Crystal & Space group & System & Method & Remark & Result & experiment \\
\hline
AlN & Fm-3m & (001) surface, 10.1 Å film & PBE & - & computed electronic band gap 3.50 eV & bulk AlN (wurtzite, P63mc): band gap 6.1 eV (0 K) \\
trigonal ordered Ga0.5Al0.5N & P3m1 & C_N (site 5 of 8), 12.5% C substitution & MS2 & doubtful & net spin magnetic moment per cell 0.234 μB; max. atomic spin moment ms 0.074 μB & - \\
monoclinic Ag1 P2 & P21/c & - & PBEsol & - & lattice parameter a 6.139 Å; lattice parameter b 5.020 Å; lattice parameter c 7.759 Å; density ρ 5.146 g/cm³; average nearest-neighbor distance ⟨dNN⟩ 2.282 Å; lattice angle β of the conventional cell 113.6 ° & a = 6.217, b = 5.059, c = 7.806 Å (on the paper's own axes), density 5.01 g/cm³ \\
rhombohedral Al3 Ga2 P1 Sb4 & R3m & - & PET-OMat-S (machine-learned potential) & - & lowest zone-center optical phonon frequency (negative if imaginary) 37.14 cm-1 & - \\
(110)-oriented zinc-blende ZnS surface & F-43m & 15.1 Å slab & PBEsol & - & average nearest-neighbor distance ⟨dNN⟩ 2.289 Å; height difference between the highest and lowest nuclei in the film 13.57 Å; minimum distance between any two atoms 2.245 Å & - \\
monoclinic Pt1 S2 Se2 Sn1 & P2/m & nanosheet, 3-layer stack & r²SCAN+D3(BJ) & - & average nearest-neighbor distance ⟨dNN⟩ 2.466 Å; vertical distance between the top and bottom atoms 14.45 Å; average interlayer distance d 5.786 Å & - \\
tetragonal ordered Mg0.75Cd0.25Cu2 & P-4m2 & - & PBEsol & - & atomic volume 14.0 A^3/atom & - \\
(010)-oriented orthorhombic Au1 Pt1 Sn8 surface & C222 & 11.8 Å slab & PBE & - & γ_surf 0.32 J m⁻² & - \\
(11-20)-oriented trigonal As1 Eu1 P1 Zn2 surface & P3m1 & 6.1 Å slab & PBEsol & - & total magnetic moment per atom 1.40 μB/atom & - \\
hexagonal Mo3 S8 Ta1 & P-6m2 & N_S (site 1 of 4), 3.12% N substitution & r²SCAN+D3(BJ) & - & near-Fermi-level density of states (DOS, window half-width ≈ 0.4 eV) 0.169 states/eV per atom & - \\
In1 Te1 & - & (001) slab, with a thickness of about 9 Å & RPBE & - & electron work function 4.39 eV & - \\
tetragonal ordered InTe0.5Se0.5 & P4/mmm & - & PBEsol & - & density ρ 6.713 g/cm³; average nearest-neighbor distance ⟨dNN⟩ 2.997 Å; mean interatomic distance between tellurium and its 6 nearest neighbouring atoms 2.999 Å; mean interatomic distance between selenium and its 6 nearest neighbouring atoms 2.999 Å & - \\
(100)-oriented monoclinic Fe2 Ni3 surface & C2/m & 7.1 Å slab & LDA & - & computed electronic band gap 0.00 eV & - \\
(100)-oriented laurionite-type HPbOBr surface & - & 7.3 Å slab & r2SCAN & - & height difference between the highest and lowest nuclei in the film 6.204 Å; minimum distance between any two atoms 0.968 Å & - \\
alpha2-Ti3Ga & - & In_Ga, 1 in every 6 substituted & WC & doubtful: it includes the strain energy of another functional's geometry & substitution energy 0.79 eV & - \\
monoclinic Ga1 Na1 O6 Si2 & C2/c & Sb_Si, 25% Sb substitution & PBEsol+D3 & - & net spin magnetic moment per cell 0.944 μB; max. atomic spin moment ms 0.184 μB & - \\